DFT results

ZnIn2SnO6 (space group R3), +1.2% uniaxial strain along [0001]; DFT-r2SCAN; ⟨ε⊥⟩: -0.278 %
InGa3PBi3 (space group P3m1); DFT-PBEsol; bulk elastic modulus: 44 GPa
In2AlP2As (space group I-4m2); DFT-r2SCAN; ρ_calc: 4.421 g/cm^3; average distance from each atom to its closest neighbor: 2.490 Å; a-axis length: 4.111 Å; c lattice constant: 17.49 Å; average of the 4 shortest interatomic distances from the In site: 2.580 Å
Ta-V-Cu-Zn compound TaVCu₆Zn₄ (space group I4/mmm, #139), +1.2% [110]/[001] shear strain; DFT-PBEsol (remark: without LO-TO splitting); ω_max(Γ): 283 1/cm
MgNaBN₂ (space group I4̄m2, #119); EV93; electron effective mass: 0.48 m_0
magnesium scandium zirconium nitride (MgScZr₂N) (space group P4/mmm, #123); r2SCAN+SOC; near-Fermi-level density of states (DOS, window half-width ≈ 0.2 eV): 0.444 states/eV per atom
LaPdPt4 (space group Cmmm); DFT-HSE06; near-Fermi-level density of states (DOS, window half-width ≈ 0.2 eV): 0.525 states/eV per atom
TlCaO₆Cl (space group P312, #149); r2SCAN+D3(BJ)-ATM (remark: doubtful); directional harmonic mean hole mass ⟨1/mh*⟩⁻¹: 4.688 m_0
BaSiN₂ (space group I4̄2d, #122); PET-MAD-S 1.6 (machine-learned potential); softest optical mode frequency at q = 0 (negative if unstable): 27.79 1/cm
cadmium lead sulfide (Cd₄PbS₅) (space group R3m, #160); DFT-r2SCAN (remark: doubtful); directional harmonic mean hole mass ⟨1/mh*⟩⁻¹: 1.216 m_0
layered lithium niobite, -2% uniaxial strain parallel to [112̄0]; PET-OMat-S+D3(BJ) (machine-learned potential); strain energy per atom: 4.862 meV atom⁻¹; uniaxial tensile stress (negative in compression): -8.014 GPa
Hf-Rh-Pt-Al compound HfRhPtAl (space group I4̄m2, #119); DFT-PBEsol; near-Fermi-level density of states (DOS, window half-width ≈ 0.2 eV): 0.198 states/eV per atom; average vF: 3.931 10⁵ m/s; arithmetic mean of the Voigt and Reuss shear moduli: 61.96 GPa; isotropic Young's modulus in the Voigt–Reuss–Hill (VRH) scheme: 168.9 GPa; elastic constant C11: 235.2 GPa; elastic constant C12: 192.7 GPa
lutetium orthovanadate (space group Cmcm, #63); HISS+SOC; computed min. direct gap: 5.590 eV [measured: LuVO4 (I41/amd): band gap 3.76 eV (optical absorption)]
Mo-Rh-Co compound Mo₃Rh₂Co (space group P6̄m2, #187), at p = 8 GPa; PET-OMat-S (machine-learned potential); volume per atom: 13.8 A^3/atom
K2HgCl4 (space group C2/m); DFT-PBEsol; ΔEf: -1.44 eV per atom
Sc-Ir-Cu compound Sc₂IrCu (space group Fm3̄m, #225); DFT (LDA); near-Fermi-level density of states (DOS, window half-width ≈ 0.2 eV): 0.612 states/eV per atom; average vF: 4.724 10⁵ m/s